We ran hybrid DFT (HSE06) on SbInF₆ (R3̄) (remark: doubtful: it relaxed to a cell whose proportions differ from the given one's by over 8%) and found that its calculated band gap is 4.15 eV.
When Mg3ZnO4 (R-3m) (-1% uniaxial strain along [0001]) is calculated with hybrid DFT (HSE06), the calculated band gap is 5.26 eV.
We ran DFT (PBEsol) on TiPd₇ (Fm3̄m) (-1.5% (001) biaxial strain) and found that its calculated band gap is 0.00 eV.
When MgGa₂SnO₆ (P3̄m1) is calculated with HSE06+D3(BJ), the calculated band gap is 2.04 eV.
When Ta₅Mo₃ (P4/mmm) is calculated with HSEsol+SOC, the calculated band gap is 0.00 eV.
We ran r²SCAN0 on Sr₂Ag₂PAs (P6̄m2) and found that its calculated band gap is 1.57 eV.
We ran MS0 on vacancy-ordered double perovskite cesium hexaiodoplatinate and found that its calculated band gap is 1.15 eV. In the lab, it shows an optical gap of 1.3 eV (powder, UV-vis-NIR with integrating sphere).
When MgCdPbZnSe₄ (I4̄) is calculated with B1WC, the calculated band gap is 2.03 eV.